Computed values

formula  symmetry  case  method  remark  result  measured
cubic Zn26BeO27  F-43m  (110) surface plane  r2SCAN  -  γ_surf 1.14 J m⁻²  -
rhombohedral Sr3WO6  R-3  (21-34) surface plane  r2SCAN  -  ionisation energy 3.94 eV  -
cubic Sr16Co7ScNb8O48  Fm-3m  (110) surface plane, NM calculation  r²SCAN+U  -  γ_surf 1.75 J m⁻²  -
triclinic CaZnSi3O8  P-1  -  HSE06  -  net magnetic moment μ 0.00 Bohr magnetons per atom  -
scheelite-type SrMoO4  -  -  r²SCAN+U  -  bulk modulus B0 73 GPa  bulk modulus 73 GPa (from elastic constants compiled in Landolt-Börnstein)
trigonal Ga2SeS  P-3m1  -  r²SCAN+D4  -  interlayer sliding barrier 1.17 meV/Å^2  -
L21 Ni2HfAl  -  (331) surface plane, NM calculation  PBEsol  -  γ_surf 2.20 J m⁻²  -
TbB  Cmcm  (010) surface  r²SCAN+D4  -  γ_surf 0.85 J m⁻²  -
Al2SeO6  P42/mnm  -  HSE06  -  net magnetic moment μ 0.00 Bohr magnetons per atom  -
cubic W3Ir29  Pm-3m  NM calculation  r2SCAN  -  ΔEf -0.11 eV/atom  -
hexagonal Cs3Fe2F9  P63/mmc  (0001) surface plane  the study of adsorption in HSE06 (starting from r²SCAN's structures)  -  CO adsorption energy (HSE06) -0.08 eV  -
orthorhombic Cd4SeS3  Pmn21  Cl at an interstitial site (Cl_i)  the study of a defect (r²SCAN, against HSE06's band edges, with one trapped carrier's self-interaction removed)  -  energy of formation of the defect with the Fermi energy at the gap centre, in the growth limit that favours it 2.16 eV; ΔEf of the interstitial (EF at mid-gap, μ of the pure element) 0.86 eV  -
bixbyite In2O3  -  Cl at an interstitial site (Cl_i)  r²SCAN, against HSE06's band edges  -  defect donor level below the conduction band edge 0.88 eV; deepest defect level measured from the nearest band edge 0.88 eV; acceptor transition level relative to the valence band maximum 1.81 eV  -
monoclinic SrSnO2  P21/m  -  rev-vdW-DF2  -  ΔEf -2.17 eV/atom  -
tetragonal ZrNi2Si2  I4/mmm  Br at an interstitial site (Br_i)  r2SCAN  -  relaxation volume Ω_rel of an interstitial bromine atom 30.7 Å^3; Br-induced change in net cell magnetic moment (one atom added) 0.00 μ_B  -
orthorhombic TiNiGe  Pnma  (210) surface plane  the study of adsorption in HSE06+D4 (starting from r²SCAN's structures)  -  ΔE_ads of O (HSE06-D4) -1.13 eV; ΔE_ads of N (HSE06-D4) -1.16 eV; difference in adsorption energies ΔE_ads(N) − ΔE_ads(O) from D4-corrected HSE06 -0.03 eV  -
tetragonal ScAsS  P4/nmm  -  r2SCAN  -  ΔEf -1.52 eV/atom  -
Bi4O4Se3  Amm2  -  HSE06  -  calculated bandgap 1.27 eV  -
orthorhombic LuVO4  Cmcm  -  HSE06  -  calculated bandgap 4.86 eV  LuVO4 (I41/amd): band gap 3.79 eV (normal-incidence reflectance maximum)
Ir7MoN16  P1  -  r2SCAN  -  G 174 GPa; elastic modulus 449 GPa  -
hexagonal MoSn2  P6222  -  r2SCAN  -  mean atomic volume 20.8 Å^3/atom  -
orthorhombic BaIrO2  Cmcm  -  r2SCAN  the magnetic order is undecided  maximum local magnetic moment 0.18 μ_B; net magnetization 0.00 T; Fermi-level spin polarization magnitude 0.00 %; ferromagnetic stabilization energy relative to the lowest competing magnetic order -1 meV per magnetic atom  -
trigonal MgAs2O6  P-31m  -  HSE06  -  calculated bandgap 5.46 eV  -
MnZrI6  P-31c  -  r²SCAN+rVV10  -  mean atomic volume 37.5 Å^3/atom  -